At the PBEsol level, YScInN3 (I4mm) shows a ΔE_f of -1.19 eV/atom. According to PBE+D3(BJ), TaWTe4 (Cm) has a ΔE_f of -0.20 eV/atom. According to PBEsol, Zr3CN (R3c) (remark: doubtful: it includes the strain energy of another functional's geometry) has a ΔE_f of -1.15 eV/atom. According to PET-OMat-S (machine-learned potential), TaVN2 (P-6) has a ΔE_f of -1.03 eV/atom. According to PET-MAD-S 1.6 (machine-learned potential), Sc2PBrCl2 (P4/mmm) has a ΔE_f of -1.78 eV/atom. In experiments on RuO2 (P42/mnm), the formation enthalpy is -72.8 kcal/mol (298 K). According to RPBE, RuO2 (P42/mnm) (remark: doubtful: it includes the strain energy of another functional's geometry) has a ΔE_f of -0.85 eV/atom. At the PBE+D3(BJ) level, a 2D slab of TaMoS4 (Cm) (1L) shows a ΔE_f of -0.97 eV/atom. According to rev-vdW-DF2, TiWGe2Si2 (F222) (remark: doubtful: it includes the strain energy of another functional's geometry) has a ΔE_f of -0.14 eV/atom. When Bi3Se4 (R-3m) is measured, the formation enthalpy is -204.5 kJ/mol (powder, 298 K, EMF of concentration cells). At the MACE-MPA-0 (machine-learned potential) level, Bi3Se4 (R-3m) (remark: doubtful: it includes the strain energy of another functional's geometry) shows a ΔE_f of -0.34 eV/atom. At the r²SCAN level, Co4IrPtNi2Si8 (Cm) (remark: doubtful: it includes the strain energy of another functional's geometry) shows a ΔE_f of -0.52 eV/atom. According to r2SCAN+rVV10, ZrMoSe2Te2 (Pm) has a ΔE_f of -0.73 eV/atom. According to r²SCAN, Au9HgSn2 (C2) has a ΔE_f of 0.01 eV/atom. At the PBE level, CdZn3O4 (R3m) shows a ΔE_f of -1.27 eV/atom. According to PET-MAD-S 1.6 (machine-learned potential), Al2PSb (Cm) has a ΔE_f of -0.44 eV/atom. At the PBE level, a 2D slab of SnGeTe4 shows a ΔE_f of 0.03 eV/atom. At the r2SCAN+rVV10 level, Pb3Si2C (I-4m2) shows a ΔE_f of 0.87 eV/atom. Experiment gives Ge3N4 (phase not stated) a formation enthalpy of -63 kJ/mol. At the PBEsol level, germanium nitride (P31c) shows a ΔE_f of -0.16 eV/atom. At the PBEsol level, Cd2SiGeAs4 (I-4) shows a ΔE_f of -0.08 eV/atom. According to r2SCAN+rVV10, In2Ga3AlSb6 (Cm) (remark: doubtful: it includes the strain energy of another functional's geometry) has a ΔE_f of -0.18 eV/atom. According to MACE-MPA-0 (machine-learned potential), NiRhCuAl (Pmm2) has a ΔE_f of -0.27 eV/atom. At the PET-OMAD-S (machine-learned potential) level, SnPbGe2 (P3m1) shows a ΔE_f of 0.16 eV/atom. As measured, MgSe (phase not stated) has a formation enthalpy of -65.2 kcal/mol (298 K). According to PBE+D3, B3 magnesium selenide has a ΔE_f of -1.21 eV/atom. According to vdW-DF-cx, LaYO2I2 (Imma) has a ΔE_f of -3.10 eV/atom. According to PBEsol, a 2D slab of SnPtSe4 (C2/m) (1L) (remark: doubtful: it includes the strain energy of another functional's geometry) has a ΔE_f of -0.36 eV/atom. At the LDA level, Si3Ge2Sn (Imm2) (remark: doubtful: it includes the strain energy of another functional's geometry) shows a ΔE_f of 0.08 eV/atom. According to PBEsol+D3(BJ), In3Ga3As2PSb3 (Pm) (remark: doubtful: it includes the strain energy of another functional's geometry) has a ΔE_f of -0.08 eV/atom. According to PET-OMAD-S+D3(BJ) (machine-learned potential), Ga5As4Sb (Cm) has a ΔE_f of -0.22 eV/atom. According to PET-OMat-S (machine-learned potential), In3Al2P5 (R3m) has a ΔE_f of -0.36 eV/atom. According to MACE-MPA-0 (machine-learned potential), ScGaO3 (P6_3/mmc) has a ΔE_f of -2.84 eV/atom. According to PBE, K3GaP2 (C2/c) has a ΔE_f of -0.39 eV/atom. At the PBEsol level, TaNbCN (P3m1) shows a ΔE_f of -0.97 eV/atom. At the PBEsol level, Si6CSn2Ge3 (Cm) (remark: doubtful: it includes the strain energy of another functional's geometry) shows a ΔE_f of 0.25 eV/atom.